Within vdW-DF-C09, the (010) surface of LiC2HO2 in P-1 (9.4 Å film) is found to have a surface energy γ of 0.49 J m-2.

A neutral vacant silver site in La2YAg in No. 12 (calculated in a cell of 32 atoms) was studied in DFT-r2SCAN, where its D(E) averaged from about 0.4 eV below to about 0.4 eV above E_F equals 1.156 states/eV per atom.

Within PET-OMAD-S (machine-learned potential), Sc2SiSe in R-3m is found to have a volume of 19.8 Å³/atom.

Within DFT-HSE06, BeZn2SeTe2 in No. 156 is found to have a formation energy from the elements of -0.65 eV/atom.

Within r2SCAN+D3(BJ)+SOC, a neutral vacant aluminum site (site 2 of 3) in La2Au3Al4Ge in No. 115 (30-atom cell, chemical potentials of the pure elements) (remark: doubtful: it includes the strain energy of another functional's geometry) is found to have an energy of formation of 2.42 eV.

Within optB86b-vdW, lead replacing tin in Pt2Sn3 in No. 167 (site fraction 1/18) is found to have a D(E) averaged from about 0.4 eV below to about 0.4 eV above E_F of 0.438 states/eV per atom.

Lithium replacing tin in Sn2TiO4 in No. 135 (site fraction 1/8) was studied in DFT-PBEsol, where its substitution energy E_sub equals -0.82 eV.

Within DFT-HSE06, the (11-20) surface of Au2Cu3InSn6 in R-3 (11.2 Å film) (remark: doubtful: it includes the strain energy of another functional's geometry) is found to have a surface energy γ of 0.57 J m-2.

Within DFT-r2SCAN, Co3Si in No. 63 is found to have a magnetic moment per atom of 0.82 Bohr magnetons per atom.

a FeCoNi3(11-20) slab in No. 160 (8.6-Å-thick slab) was studied in DFT-PBEsol, where its electron work function equals 4.55 eV.

Within DFT-HSE06, MgZr2Rh in No. 99 (remark: doubtful: it includes the strain energy of another functional's geometry) is found to have a formation energy from the elements of -0.51 eV/atom.

The (11-20) surface of YZrHCl in R3m (3.5 Å film) was studied in DFT-r2SCAN, where its electron work function equals 2.90 eV.

A neutral vacant nitrogen site (next to 2 Hf and 4 Ti) in ordered Hf0.5Ti1.5CN in No. 47 (calculated in a cell of 32 atoms) was studied in DFT-r2SCAN, where its average outward displacement of the defect's nearest neighbors equals 0.084 angstrom and its displacement d_max of the most displaced host atom equals 0.097 angstrom.

a Nb2PdSi2(100) slab in No. 127 (19.1-Å-thick slab) was studied in WC, where its D(E) averaged from about 0.2 eV below to about 0.2 eV above E_F equals 0.703 states/eV per atom.

In experiments on Lu2Si2O7 (C2/m), a = 6.762, b = 8.835, c = 4.711 Å (293 K, X-ray diffraction, on the paper's own axes) and the density is 6.23 g/cm³ (thortveitite type, monoclinic). thortveitite-type lutetium pyrosilicate was studied in DFT-r2SCAN, where its unit-cell parameter a equals 6.769 angstrom, its lattice parameter b equals 8.855 angstrom, its lattice constant c equals 4.734 angstrom, its density equals 6.201 g/cm3, its average nearest-neighbour interatomic distance equals 1.734 angstrom and its conventional unit cell angle β equals 102.0 deg.

half-Heusler MgCuSb in F-43m was studied in DFT (LDA), where its D(E) averaged from about 0.4 eV below to about 0.4 eV above E_F equals 0.152 states/eV per atom.

a cesium metavanadate(010) slab in No. 57 (6.1-Å-thick slab) was studied in DFT (LDA), where its IP equals 6.00 eV.

Within DFT (LDA), the (10-10) surface of Al3AsSb2 in P63mc (11.0 Å film) is found to have a calculated E_g^dir of 0.686 eV.

an YPdNiIn(110) slab in No. 216 (4.6-Å-thick slab) was studied in r2SCAN+rVV10, where its surface energy γ equals 1.22 J m-2.

a RaAgSF(100) slab in No. 129 (4.3-Å-thick slab) was studied in DFT-PBEsol, where its calculated E_g^dir equals 1.148 eV.

A neutral vacant oxygen site (site 2 of 3) in LiBa5Nb4O15 in No. 166 (calculated in a cell of 25 atoms) was studied in DFT-PBEsol, where its D(E) averaged from about 0.4 eV below to about 0.4 eV above E_F equals 0.216 states/eV per atom.

a RhZn2Al6(10-10) slab in No. 189 (18.4-Å-thick slab) was studied in DFT-r2SCAN, where its surface energy γ equals 0.94 J m-2.

Within OFR2, an ordered Mg0.5Hg0.25Zn0.25S(100) slab in No. 121 (14.2-Å-thick slab) is found to have a conduction band minimum below the vacuum level of 3.88 eV.

Within GAM, Ni5O8 in No. 166 is found to have a D(E) averaged from about 0.4 eV below to about 0.4 eV above E_F of 0.591 states/eV per atom, a spin polarisation near the Fermi level of -13.13 % and a largest atomic spin magnetic moment of 1.053 Bohr magnetons.